Calculated properties

1. cubic BeAlB in F4̄3m, No. 216: r²SCAN average volume per atom 10 Å³/atom
2. hexagonal SrAgP in P6₃/mmc, No. 194: r²SCAN average volume per atom 23 Å³/atom; vs observed: volume = 23.09 Å³/atom (diffraction)
3. orthorhombic cesium lead tribromide in Cmcm, No. 63: r2SCAN+rVV10 average volume per atom 37 Å³/atom; vs observed: CsPbBr3 (Pnma): volume = 39.66 Å³/atom (293 K, diffraction)
4. rhombohedral Ca₂BiI in R3̄m, No. 166: r2SCAN+rVV10 average volume per atom 35 Å³/atom
5. half-Heusler LiMgSb: r2SCAN+rVV10 average volume per atom 24 Å³/atom
6. cubic potassium fluorosilicate in Fm3̄m, No. 225: r2SCAN+rVV10 average volume per atom 14 Å³/atom; vs observed: volume = 14.99 Å³/atom (diffraction)
7. inverse perovskite Ce₃SnN: r²SCAN average volume per atom 25 Å³/atom
8. cubic Cs₂InAlF₆ in Fm3̄m, No. 225: r²SCAN average volume per atom 18 Å³/atom
9. cubic LiSiB in F4̄3m, No. 216: r²SCAN average volume per atom 10 Å³/atom